Pb2ZnTe3 (space group I4/mmm), at 2 GPa
functional: PBE
remark: doubtful
N(E) within ~0.2 eV of EF: 0.092 states/eV per atom

CdSiSb2 (space group P4/mmm), on the lattice of CuSiSb2
functional: rev-vdW-DF2
N(E) within ~0.2 eV of EF: 0.464 states/eV per atom

tetragonal intermetallic Zr2Cd (space group I4/mmm)
functional: r²SCAN
N(E) within ~0.2 eV of EF: 0.748 states/eV per atom
⟨vF⟩: 3.775 10⁵ m/s

orthorhombic iridium nickel silicide Ir2NiSi6 (space group Immm)
functional: PBE
N(E) within ~0.2 eV of EF: 0.253 states/eV per atom

Ru5Ni2Pt (space group Pm), at 6 GPa
functional: rVV10
N(E) within ~0.2 eV of EF: 1.284 states/eV per atom

CoFe (space group Pm-3m), +2% uniaxial strain along [111], other dimensions held
functional: rSCAN
N(E) within ~0.2 eV of EF: 0.367 states/eV per atom
⟨vF⟩: 5.666 10⁵ m/s
spin polarisation in the vicinity of the Fermi level: -24.04 %
maximum site-projected spin moment: 3.058 μB
E_strain: 5.265 meV atom⁻¹
uniaxial stress (+ tensile, − compressive): 7.492 GPa
experimental value: unstrained CoFe (CuZn type, Pm-3m): ordered moment = 3 μB (for Fe, ordered state)

orthorhombic niobium molybdenum titanium silicide NbMoTi2Si4 (space group Pmm2)
functional: PBEsol
N(E) within ~0.2 eV of EF: 0.500 states/eV per atom

orthorhombic Pb2Zr2Se3Te3 (space group Amm2)
functional: r2SCAN+rVV10
N(E) within ~0.2 eV of EF: 0.159 states/eV per atom

trigonal intermetallic Ru2PtNi (space group P3m1)
functional: PBE
N(E) within ~0.2 eV of EF: 1.338 states/eV per atom
direction-averaged ωp: 6.111 eV
basal-plane Drude plasma energy ħω_p: 6.460 eV
c-axis unscreened plasma energy: 5.344 eV
direction-averaged resistivity scaling figure of merit (ρ0λ): 5.968 10⁻¹⁶ Ω m²
bulk resistivity × MFP, basal plane: 5.479 10⁻¹⁶ Ω m²

NaSb (space group P4/mmm)
functional: r²SCAN
N(E) within ~0.2 eV of EF: 0.292 states/eV per atom
⟨vF⟩: 12.04 10⁵ m/s

HfZrTiS6 (space group P3m1)
functional: PBE
N(E) within ~0.2 eV of EF: 0.351 states/eV per atom

cubic selenium (Se) (space group Pm-3m), at a pressure of 1 GPa
functional: LAK
N(E) within ~0.2 eV of EF: 0.461 states/eV per atom
⟨vF⟩: 16.48 10⁵ m/s

tetragonal Cu2NF (space group P-4m2)
functional: PBE
N(E) within ~0.2 eV of EF: 0.337 states/eV per atom
⟨vF⟩: 3.414 10⁵ m/s

tetragonal Ba2SbNbO6 (space group P4/mmm)
functional: PBE
remark: doubtful
N(E) within ~0.2 eV of EF: 0.139 states/eV per atom

bcc palladium
functional: PBE
N(E) within ~0.2 eV of EF: 1.346 states/eV per atom
⟨vF⟩: 4.543 10⁵ m/s
energy relative to fcc: 45.54 meV atom⁻¹

trigonal intermetallic Ru2Rh3Co3 (space group P3m1), ε_biax = +3% in the (0001) plane, all other strains zero
functional: PBEsol
N(E) within ~0.2 eV of EF: 1.287 states/eV per atom
spin polarisation in the vicinity of the Fermi level: -26.92 %
maximum site-projected spin moment: 1.902 μB
average in-plane stress (tensile positive): 16.48 GPa

orthorhombic lanthanum tungsten molybdenum nitride La2WMoN6 (space group Pmm2), uniaxially strained by +1.2% along [010]
functional: PBE
N(E) within ~0.2 eV of EF: 0.084 states/eV per atom
E_strain: 1.002 meV atom⁻¹
uniaxial stress (+ tensile, − compressive): 1.867 GPa

tetragonal lanthanum nickel silicide LaNi2Si2 (space group I4/mmm)
functional: r²SCAN
N(E) within ~0.2 eV of EF: 0.703 states/eV per atom

SrAl2PbO6 (space group P4/mmm), at 6 GPa
functional: PBEsol
N(E) within ~0.2 eV of EF: 0.505 states/eV per atom

tetragonal SnZnSSe (space group P4/mmm)
functional: PBE+D3(BJ)
N(E) within ~0.2 eV of EF: 0.219 states/eV per atom
⟨vF⟩: 8.272 10⁵ m/s

trigonal ZrV2SSe5 (space group P3m1), (0001) biaxial strain, ε = -1.2%
functional: LDA
N(E) within ~0.2 eV of EF: 0.585 states/eV per atom
spin polarisation in the vicinity of the Fermi level: 1.01 %
maximum site-projected spin moment: 0.576 μB

InBP2 (space group P-3m1), on the lattice of ScBP2
functional: rev-vdW-DF2
N(E) within ~0.2 eV of EF: 0.346 states/eV per atom

ZrMo2NbN4 (space group Cmmm), on the lattice of ZrTi2NbN4
functional: PBE
N(E) within ~0.2 eV of EF: 0.603 states/eV per atom

hexagonal intermetallic ThHg2 (space group P6_3/mmc), ε_biax = -3.6% in the (10-10) plane, all other strains zero
functional: r²SCAN
N(E) within ~0.2 eV of EF: 0.355 states/eV per atom
E_strain: 44.13 meV atom⁻¹
average in-plane stress (tensile positive): -8.209 GPa

hexagonal dinickel germanide (Ni2Ge) (space group P6_3/mmc), (0001) biaxial strain, ε = +2%
functional: BLYP
N(E) within ~0.2 eV of EF: 0.689 states/eV per atom
E_strain: 8.631 meV atom⁻¹
average in-plane stress (tensile positive): 5.357 GPa

KMnP (space group P4/nmm), +3% biaxial strain in the (001) plane, other dimensions held
functional: LDA
remark: not the ground state
N(E) within ~0.2 eV of EF: 0.921 states/eV per atom
spin polarisation in the vicinity of the Fermi level: -57.70 %
maximum site-projected spin moment: 1.662 μB
experimental value: unstrained KMnP (P4/nmm): ordered moment = 3.96 μB (powder, for Mn, 12 K, neutron diffraction)

cubic HS (space group Fm-3m)
functional: r2SCAN+rVV10
N(E) within ~0.2 eV of EF: 0.444 states/eV per atom
⟨vF⟩: 9.076 10⁵ m/s
relative energy E_rel (reference: P41212 structure): 1335 meV atom⁻¹

tetragonal tantalum titanium carbide TaTiC2 (space group P4/mmm)
functional: LDA
N(E) within ~0.2 eV of EF: 0.290 states/eV per atom
⟨vF⟩: 6.860 10⁵ m/s

SnReS4 (space group P2/m)
functional: LDA
N(E) within ~0.2 eV of EF: 0.625 states/eV per atom

B1 zirconium carbide
functional: rev-vdW-DF2
N(E) within ~0.2 eV of EF: 0.153 states/eV per atom
⟨vF⟩: 5.587 10⁵ m/s

monoclinic NbSnSe2Te2 (space group P2/m), (001) biaxial strain, ε = -4.5%
functional: PBE+D3(BJ)
N(E) within ~0.2 eV of EF: 0.418 states/eV per atom
E_strain: 30.65 meV atom⁻¹
average in-plane stress (tensile positive): -4.342 GPa

Y3InP4 (space group Pm-3m)
functional: PBEsol
N(E) within ~0.2 eV of EF: 0.223 states/eV per atom
VRH shear modulus G: 48.70 GPa
Young's modulus E in the Hill approximation: 122.9 GPa
C11: 194.1 GPa
C12: 31.79 GPa
C44: 34.14 GPa